crystal & space group & case & method & remark & calculated band gap [eV] & expt. \\
\hline
WCu$_{3}$ & P4/mmm, No. 123 & - & BEEF-vdW & - & 0.00 & - \\
TlSnSbBr$_{6}$ & P312, No. 149 & -3.6% equibiaxial strain in (0001) & PBEsol & - & 1.55 & - \\
HfSSe & P6$_{3}$mc, No. 186 & -0.75% uniaxial deformation along [1-100] & HSE06 & - & 1.54 & - \\
Zn2CdS3 & Cmc21 & - & HSE06@PBE & - & 2.83 & - \\
WMoS$_{3}$Se & - & nanosheet, ΔL/L$_{0}$ = +2% along the in-plane direction orthogonal to a shortest lattice vector, other dimensions clamped & WC & - & 1.49 & - \\
4H-zinc monosulfide & P6$_{3}$mc, No. 186 & -3% uniaxial deformation along [1-100] & LDA & - & 1.79 & unstrained ZnS (4H, P63mc): band gap = 3.85 eV \\
IrCu$_{5}$ & R32, No. 155 & -1.5% equibiaxial strain in (10-10) & HSE12s & - & 0.00 & - \\
NbRuFeIn & F-43m & +1.5% biaxial strain in the (001) plane & LAK & - & 0.44 & - \\
HfCr$_{4}$Al$_{3}$ & P4/mmm, No. 123 & in the unit cell of TaCr$_{4}$Al$_{3}$ & PBEsol & - & 0.00 & - \\
V$_{4}$ZnAlC$_{2}$ & P-6m2, No. 187 & +1% uniaxial deformation along [1-100] & HISS & - & 0.00 & - \\
PbSnTeSe & Pmm2, No. 25 & - & MS-B86bl & - & 0.00 & - \\
Pd$_{2}$Cu$_{2}$Sn & C2/m, No. 12 & +2% equibiaxial strain in (001) & rev-vdW-DF2 & - & 0.00 & - \\
Co$_{3}$Zn$_{2}$B$_{2}$ & Cmmm, No. 65 & spin-polarized, FM & HSE06 & doubtful: the cell isn't fully relaxed & 0.00 & - \\
LuAgO$_{2}$ & P6$_{3}$/mmc, No. 194 & [0001], [1-100] shear strain component = +2.25% & DD-RSH-CAM & - & 4.32 & - \\
Ag$_{2}$GeS$_{3}$ & Cmc2$_{1}$, No. 36 & - & HSE06 & - & 1.78 & optical gap = 2.04 eV (extrapolated as for an indirect gap, at an unstated temperature, by diffuse reflectance, on a polycrystalline sample) \\
beta-mercury(II) sulfide & - & - & sX-LDA & - & 0.21 & HgS (F-43m): optical gap = 0.54 eV (film, absorption edge from transmission and reflection) \\